Simulation summary

- HfO2 [Pbca]: r²SCAN volume per atom 13 A^3/atom; vs observed: volume = 11.04 Å³/atom (diffraction)